{"compound": "rock-salt ZnO", "space_group": "Fm-3m", "method": "PBEsol+D3(BJ)", "computed minimum direct band gap [eV]": 2.479, "observed": "ZnO (P63mc): band gap = 3.37 eV (300 K)"}
{"compound": "ordered ZrNBr0.5I0.5", "space_group": "No. 25", "method": "HSE06+D3(BJ)", "heat of formation [eV atom⁻¹]": -1.85}
{"compound": "molybdenum ruthenium silicide MoRu5Si4", "space_group": "No. 123", "method": "DFT-PBEsol", "elastic stiffness coefficient c33 [GPa]": 503.2, "elastic stiffness coefficient c44 [GPa]": 90.76, "Poisson's ratio (Voigt–Reuss–Hill average)": 0.310, "longitudinal acoustic velocity (polycrystalline average) [km/s]": 6.937, "speed of sound (shear waves, polycrystal) [km/s]": 3.640, "elastic Debye temperature θD [K]": 519.7}
{"compound": "Al5GaN5As", "space_group": "No. 1", "method": "DFT-PBEsol", "longitudinal acoustic velocity (polycrystalline average) [km/s]": 8.384, "speed of sound (shear waves, polycrystal) [km/s]": 4.736, "elastic Debye temperature θD [K]": 681.7}
{"compound": "strontium gold oxide SrAuO2", "space_group": "No. 12", "system": "under uniaxial strain of -1% in the [010] direction", "method": "WC", "remark": "doubtful", "harmonic average of the effective mass of holes over crystal directions [m0]": 1.395}
{"compound": "Fe-Co-Mn-Ni compound Fe3CoMnNi", "space_group": "No. 99", "system": "+1.6% biaxial strain parallel to (001)", "method": "rMS-RPBEl", "density of states within about 0.2 eV of the Fermi energy [states/eV per atom]": 1.004, "spin polarisation near the Fermi level [%]": -40.90, "maximum local spin moment [Bohr magnetons]": 2.917}
{"compound": "Ta-Rh compound Ta5Rh", "space_group": "No. 65", "method": "DFT-PBEsol", "lowest optical phonon frequency at Γ (imaginary shown as negative) [cm-1]": 99.35}
{"compound": "Ta-Ru compound Ta3Ru", "space_group": "No. 223", "method": "LAK", "density of states within about 0.2 eV of the Fermi energy [states/eV per atom]": 0.612}
{"compound": "CSe2", "space_group": "P42/mnm", "system": "at 1.5 GPa", "method": "DFT (LDA)", "remark": "without LO-TO splitting", "highest Γ-point phonon frequency [cm-1]": 1299}
{"compound": "Ru-Co compound RuCo5", "space_group": "No. 189", "method": "DFT-PBEsol", "crystallographic density Dx [g/cm^3]": 10.24, "mean nearest-neighbour distance [Å]": 2.456, "lattice parameter a [Å]": 4.306, "lattice parameter c [Å]": 3.998, "mean Ru-site bond distance (CN = 12) [Å]": 2.483}
{"compound": "ilmenite-type magnesium metagermanate", "system": "R-3 ordering, 25% unlike pairs", "method": "SevenNet-0 (machine-learned potential)", "cell volume per atom [A^3/atom]": 10.1, "observed": "MgGeO3 (R-3): volume = 9.67 Å³/atom (diffraction)"}
{"compound": "ruthenium palladium silicide RuPd2Si4", "space_group": "No. 166", "system": "lattice fixed to that of RuNi2Si4", "method": "DFT-r2SCAN", "density of states within about 0.2 eV of the Fermi energy [states/eV per atom]": 0.321}
{"compound": "Ta-W compound Ta3W", "space_group": "No. 71", "system": "[100], [010] shear strain component = +3.6%", "method": "DFT-HSE06", "computed E_gap [eV]": 0.00}
{"compound": "Ca-Zn compound CaZn", "space_group": "No. 123", "method": "SevenNet-l3i5 (machine-learned potential)", "cell volume per atom [A^3/atom]": 25.1}
{"compound": "AlIn2N2P", "space_group": "Imm2", "method": "MS-PBEl", "heat of formation [eV atom⁻¹]": -0.22}
{"compound": "SnH2F2", "space_group": "C2/c", "method": "r2SCAN+D3(BJ)", "lattice parameter c [Å]": 6.900, "crystallographic density Dx [g/cm^3]": 4.255, "mean nearest-neighbour distance [Å]": 1.839, "angle between the a and c axes of the conventional cell [deg]": 103.6}